DFT results

crystal	space group	system	lab value	method	V/N [Å³ per atom]
AsTe	Fm-3m	-	-	PET-OMat-S (machine-learned potential)	26.0
tetragonal Ca₂SnPbAsP	P4mm	m/n superlattice, m = 1, n = 1	-	hybrid DFT (HSE06)	27.3
monoclinic Rh₂BiSbS₂	P2₁	m/n superlattice, m = 2, n = 2	-	DFT (r2SCAN)	19.2
B2 PdCu	Pm-3m	-	volume = 13.34 Å³/atom (diffraction)	hybrid DFT (HSE06)	13.5
rhombohedral Rb₂KCu₃AsP	R3m	-	-	MACE-MPA-0 (machine-learned potential)	27.0
tetragonal NbAl	P4/mmm	-	-	BLYP	17.4
hexagonal MgCrN₂	P6₃/mmc	-	-	r²SCAN-L	8.6
tetragonal Zr₈Co₂IrPt	P42₁2	m/n superlattice, m = 2, n = 2	-	DFT (PBEsol)	18.7
rhombohedral ordered Ta₀.₅Nb₀.₅S₂	R3m	m/n superlattice, m = 2, n = 2	-	r²SCAN+D3(BJ)	19.2
orthorhombic PdSn₄	Ccce	-	volume = 23.55 Å³/atom (diffraction)	DFT (r2SCAN)	24.2
hexagonal LaCuSi	P6₃/mmc	-	volume = 21.41 Å³/atom (diffraction)	DFT (r2SCAN)	21.5
MgCdGe2P4	R3m	2 + 2 superlattice	-	DFT (PBEsol)	22.6
RbTlK2Cd2O4	P4mm	1 + 1 superlattice	-	DFT (PBEsol)	21.9
Zn2SeS	P-4m2	4 + 4 superlattice	-	PET-OMat-S (machine-learned potential)	21.9
orthorhombic Pb₃SnSe₂S₂	Pmm2	m/n superlattice, m = 2, n = 2	-	PET-OMAD-S (machine-learned potential)	26.7
tetragonal ordered Mg₀.₅Cd₀.₅Te	P4/mmm	m/n superlattice, m = 1, n = 1	-	DFT (PBEsol)	26.4